Crystal  Symmetry  System  Functional  Remark  Result  measured
Pd5Bi  C2/m  -  r2SCAN meta-GGA  65% if the elements aren't told apart  share of the equilibrium shape on its main form of face 31 %  -
monoclinic YAl3Te6  #10  -  r2SCAN+rVV10  -  bulk modulus 29 GPa  -
tetragonal Pt2Be  #123  -  r2SCAN meta-GGA  -  volume 13 Å³ per atom  -
cubic NiSn2  #225  (331) surface plane, no spin  r2SCAN meta-GGA  -  work function 4.4 eV  -
trigonal iridium disulfide  #164  -  r2SCAN meta-GGA  -  volume 18 Å³ per atom  IrS2 (Pnma): volume = 16.54 Å³/atom (diffraction)
orthorhombic KLiO  #62  -  HSE06 hybrid DFT  -  calculated least direct gap 4.13 eV; density 2.27 g/cm³; energy above competing phases 4 meV/atom  -
CsNi4As2  R-3m  -  r2SCAN meta-GGA  -  magnetic moment 0.0 μB per atom  -
cubic Sc4Mg23  #216  (110) surface plane  r2SCAN meta-GGA  -  work function 3.6 eV  -
tetragonal Ti3Os2Cd2  #139  -  r2SCAN meta-GGA  -  density 10.59 g/cm³; energy above competing phases 60 meV/atom; cohesive energy 5.03 eV/atom; states at Fermi level 0.59 per eV per atom  -
tetragonal LiSr3NH4  #140  -  r2SCAN meta-GGA  -  density 3.53 g/cm³; energy above competing phases 100 meV/atom; cohesive energy 2.92 eV/atom  -
tetragonal spinel zinc germanate  -  (001) surface plane  r2SCAN+rVV10  -  semilocal ionisation energy 6.44 eV; semilocal electron affinity 4.00 eV  -
monoclinic CuMg4O5  #12  -  r2SCAN+U  -  largest atomic moment 0.70 μB; magnetisation 0.00 T; lead of parallel spins over the best other order -3 meV per magnetic atom  -
cubic barium fluoride  -  -  EOM-CCSD  -  mean energy of the F centre's absorption band by EOM-CCSD 2.62 eV; photon energy of the lowest part of the F centre's band by EOM-CCSD 2.62 eV; splitting of the F centre's band by EOM-CCSD 0.00 eV  -
orthorhombic magnesium tellurite  #62  -  DFT (PBEsol)  -  shear modulus 62 GPa; Young's modulus 154 GPa  -
WMo2Te6  Cmcm  -  r2SCAN+rVV10  -  volume 26 Å³ per atom  -
LiMg5Ti12O30  Amm2  (100) surface  r2SCAN meta-GGA  -  surface energy 0.9 J/m²  -
rhombohedral Ni3Al2Si3  #160  -  r2SCAN meta-GGA  -  bulk modulus 163 GPa  -
tetragonal CdBe3S4  #121  P_S center  the study of a defect (r2SCAN+rVV10, against HSE06's band edges, with one trapped carrier's self-interaction removed)  -  defect's formation energy in mid-gap, under the growth that favours it 0.96 eV  -
CsTa8Te12  P-1  -  r2SCAN+rVV10  -  shear modulus 18 GPa; Young's modulus 45 GPa  -
Hf2Cr2C3  C2/m  neutral C vacancy, C-rich  r2SCAN meta-GGA  -  formation energy 2.0 eV  -
hexagonal WMoSe2S2  #187  -  r2SCAN+rVV10  -  energy above competing phases 45 meV/atom; cohesive energy 5.10 eV/atom  -
cubic ScAg12  #204  (111) surface plane  r2SCAN meta-GGA  -  work function 4.2 eV  -
monoclinic Hf6C5O  #12  -  r2SCAN meta-GGA  -  magnetic moment 0.0 μB per atom  -
Ruddlesden-Popper strontium orthotitanate  #139  -  r2SCAN meta-GGA  -  change of the gap with temperature near 300 K at a fixed lattice, with r2SCAN's phonons -0.206 meV/K  -